DFT results

## CuZr (Pm-3m)
DFT (PBE) results
density of states within about 0.4 eV of the Fermi energy: 1.113 states/eV per atom

## rhombohedral graphite (C) (R-3m, #166), sheet, 2 layers
DFT (LDA) results
remark: doubtful
workfunction: 4.52 eV
experiment: C (graphene monolayer, P63/mmc): work function 4.4 eV (monolayer, UPS)

## AlBN2(010) surface (Cm, #8), 8.2 Å film
DFT (PBEsol) results
calculated direct band gap: 2.146 eV

## PdPtSi2(100) surface (Pmn2_1, #31), 5.3 Å film
DFT (PBE) results
remark: doubtful: it includes the strain energy of another functional's geometry
surface formation energy: 1.38 J/m^2

## HgPt2Fe(110) surface (P4/mmm, #123), 8.1 Å film
DFT (PBE) results
remark: doubtful
DOS spin polarization near EF: -59.61 %

## tetragonal scheelite BiVO4 (I41/a), (001) surface, 5.8 Å film
DFT (PBEsol) results
electron affinity (EA): 4.67 eV

## Fe2MoB4(001) surface (Immm, #71), 18.8 Å film
DFT (PBEsol) results
magnetic moment: 0.28 μ_B/atom

## GaInSe2 (P3m1, #156), sheet, 4 layers
PBE+D3(BJ) results
ionization potential (IP): 5.44 eV

## CuSnO2 (P4mm, #99), sheet, 1 layer
DFT (PBEsol) results
remark: doubtful
density of states at the Fermi level: 0.246 states/eV per atom

## cubic SrSi2, Al substitutional on Si, 1 in 16
DFT (PBEsol) results
remark: doubtful
substitution energy: 0.21 eV

## half-Heusler SnCuMg, neutral Cu-site vacancy, 24-atom cell, from the pure elements
DFT (PBEsol) results
remark: doubtful
energy of formation: 0.66 eV

## Te (Pm-3m, #221)
DFT (PBE) results
density of states within about 0.4 eV of the Fermi energy: 0.604 states/eV per atom

## Ti2CN (R-3m, #166), O substitutional on C, 25% O
DFT (LDA) results
density of states within about 0.4 eV of the Fermi energy: 0.326 states/eV per atom

## W2S3Se (Pmn2_1, #31), sheet, 2 layers
DFT (LDA) results
remark: doubtful
ionization potential (IP): 5.69 eV

## Sn3TiO8 (R-3, #148)
DFT (PBE) results
mass per unit volume: 6.651 g/cm3
mean nearest-neighbour (NN) spacing: 2.035 Å
unit cell dimension a: 7.178 Å
lattice constant c: 8.930 Å
mean bond length at the Sn site for 6-fold coordination: 2.111 Å
mean bond length at the Ti site for 6-fold coordination: 2.006 Å

## PbSi4C5 (I-4, #82), neutral interstitial Si, 30-atom cell, from the pure elements
DFT (LDA) results
remark: doubtful: it includes the strain energy of another functional's geometry
energy of formation: 7.24 eV

## Ge2CSi3N8 (Pm, #6)
DFT (r2SCAN) results
mean bond length at the Ge site for 4-fold coordination: 1.828 Å
mean bond length at the C site for 4-fold coordination: 1.569 Å

## GaInO3(0001) surface (R-3, #148), 14.1 Å film
PBE+D3 results
electron affinity (EA): 4.53 eV

## Mn(001) surface (Fm-3m, #225), 13.8 Å film
DFT (r2SCAN) results
remark: doubtful
surface formation energy: 3.71 J/m^2

## InTiZrC (P-6m2, #187), neutral interstitial Ti, 32-atom cell
DFT (PBE) results
density of states within about 0.4 eV of the Fermi energy: 0.474 states/eV per atom

## Sc3GaBAl3N8 (Pm, #6)
DFT (r2SCAN) results
mass per unit volume: 3.678 g/cm3
mean nearest-neighbour (NN) spacing: 1.844 Å
unit cell dimension a: 5.659 Å
unit-cell parameter b: 3.272 Å
lattice constant c: 9.960 Å
conventional unit-cell parameter β: 90.64 deg

## Cd2SeTe(11-20) surface (P3m1, #156), 4.5 Å film
PBE0@PBE results
calculated VBM–CBM gap: 3.59 eV

## AlInSc3N5(010) surface (Cm, #8), 4.5 Å film
DFT (PBEsol) results
surface formation energy: 1.09 J/m^2

## Bi4Pt4GdLa3 (P-43m, #215)
SevenNet-0+D3(BJ) (machine-learned potential) results
shear sound speed (polycrystalline): 1.526 km s⁻¹
θD from elastic constants: 171.3 K